SrLaGe4 [I-4m2] by DFT (PBEsol) → volume 24.0 A^3/atom
Al2GaN2As [P3m1, No. 156] by r2SCAN meta-GGA → volume 13.8 A^3/atom
NiPt2Au9 [C2/m, No. 12] by PET-OMat-S (machine-learned potential) → volume 16.9 A^3/atom
ZrTe [P4/nmm, No. 129] by DFT-LDA → volume 23.4 A^3/atom; vs observed: ZrTe (P-6m2): volume = 23.68 Å³/atom (diffraction)
Ca2ZnSi [Amm2, No. 38] by PET-MAD-S 1.6 (machine-learned potential) → volume 25.1 A^3/atom
Mg2CdZn3O6 [P3m1, No. 156], -0.8% biaxial strain in the (10-10) plane by DFT-LDA → volume 9.6 A^3/atom
CdHfN2 [R-3m], -1.6% biaxial strain in the (0001) plane by HSE12 → volume 12.2 A^3/atom
MgAu2Al [P6_3/mmc, No. 194] by SOGGA → volume 17.5 A^3/atom
LiSbS [P21/m] by r²SCAN+rVV10 → volume 23.0 A^3/atom
ScCl3 [R-3, No. 148] by rVV10 → volume 25.7 A^3/atom; vs observed: volume = 26.11 Å³/atom (293 K, diffraction)
Li2YAlSeS3 [Pm] by PET-OMat-S+D3(BJ) (machine-learned potential) → volume 18.1 A^3/atom
RbCd4P2As [R-3m] by DFT-LDA → volume 24.3 A^3/atom
VRu2Si [Fm-3m, No. 225], at 2.5 GPa by DFT (PBEsol) (remark: not the ground state) → volume 12.5 A^3/atom
Cu4SnPbS6 [Cm, No. 8] by HSE06 hybrid DFT → volume 20.8 A^3/atom
Hf3S4Se2 [P3m1, No. 156] by HSE06+D3(BJ) → volume 22.0 A^3/atom
Ag2ZnGa [Fmmm, No. 69] by DFT (PBEsol) → volume 15.8 A^3/atom
Pt3Zn2Al [Cmmm, No. 65] by DFT (PBEsol) → volume 14.1 A^3/atom
AgNCO [P2_1/m, No. 11] by r²SCAN+D3(BJ)-ATM → volume 14.4 A^3/atom; vs observed: volume = 14.89 Å³/atom (diffraction)
BaCo2O6 [P-31m, No. 162] by PET-OMat-S (machine-learned potential) → volume 13.5 A^3/atom
Ti4CN2O [P2/m, No. 10] by DFT (PBEsol) → volume 9.5 A^3/atom
PtPdNi2Si2 [P4mm, No. 99], +0.8% uniaxial strain along [001] by r2SCAN meta-GGA → volume 12.6 A^3/atom
ordered ZnSe0.25S0.5Te0.25 [I-4, No. 82], +2% biaxial strain in the (100) plane by r2SCAN meta-GGA → volume 22.7 A^3/atom
ordered Sn0.6Ge0.4 [Imm2, No. 44], at 0.5 GPa by r2SCAN meta-GGA → volume 29.8 A^3/atom
LaMgNi2Ga2 [P-3m1, No. 164] by BLYP → volume 19.2 A^3/atom